r2SCAN+rVV10 gives monoclinic ordered Ga₀.₅Al₀.₅S (C2/c) a total magnetic moment per atom of 0.00 μB per atom. r²SCAN gives the (10-2) surface of Cs2GaAlSe3S (C2/c) (remark: perhaps lowered by a distortion) an E_surf of 0.34 J m-2. r²SCAN predicts that L12 Mn3Ge (Pm-3m) has a maximum local moment m_max of 3.51 Bohr magnetons, a magnetization of 0.00 T, an absolute spin polarisation at the Fermi level of 0.00 % and a magnetic energy difference ΔE = E_other − EFM (lowest-energy other order) of -115 meV per magnetic atom. In experiments on it, the ordered moment is 0.87 μB (powder, for Mn, saturation magnetisation per Mn). In experiments on Mn3Ge (D0_22, I4/mmm), the saturation magnetisation is 0.09 T (298 K). r²SCAN predicts that Hf2Zr4Ru5Pd2Ag2 (I4/mmm) has an elastic shear modulus of 75 GPa and a Young's modulus of elasticity of 196 GPa. r²SCAN predicts that Al4Nb3O14 (P3) has an elastic shear modulus of 90 GPa and a Young's modulus of elasticity of 234 GPa. DD-r2SCANH with spin-orbit coupling gives orthorhombic CsAlW₂O₈ (Cmcm) a computed bandgap energy of 5.24 eV. r2SCAN+rVV10 gives the (10-11) surface of Li2Mo3Te4 (R3) (remark: perhaps lowered by a distortion) an E_surf of 0.48 J m-2. a calculation of effective masses (r2SCAN on HSE06's structure, without spin-orbit coupling) gives Na6Ta4O13 (P21) a vertical energy gap from the conduction band edge to the next band up of 0.01 eV, a minimum energy spacing between the highest and second-highest valence bands near the band edge of 0.00 eV, an effective hole mass mh* along the direction of smallest mass of 2.44 mₑ, an abs(Ev↑ − Ev↓) of 0.00 eV and a splitting between the top two valence bands at the VBM of 0.02 eV. r²SCAN predicts that SrLaN3 (Cmcm) has a total magnetic moment per atom of 0.00 μB per atom. r²SCAN gives interstitial He in CaSi2O5 (P-1) a binding energy (BE) of one additional He atom of -1.37 eV, a relaxation volume Ω_rel of an interstitial helium atom of 8.0 Å3 and a change in total magnetization of the cell upon insertion of one He atom of 0.00 Bohr magnetons. a learned potential, on slabs that it relaxed and DFT didn't gives Y3BiO6 (Ia-3) an area-weighted surface energy of the Wulff shape (MLIP-relaxed slabs, no DFT relaxation) of 0.91 J m-2, an area fraction of the dominant facet family in the Wulff shape (MLIP-relaxed slabs, no DFT relaxation) of 100 %, a Wulff shape flatness (MLIP-relaxed slabs, no DFT relaxation) of 1, an equilibrium morphology elongation (slabs optimised with an ML potential, not with DFT) of 1 and a Wulff shape sphericity (MLIP-relaxed slabs, no DFT relaxation) of 0.85. HSE06 predicts that tetragonal Hf₂ZrN₄ (I-42d) has a computed min. direct gap of 1.77 eV and a computed band gap in the presence of spin-orbit coupling of 1.69 eV.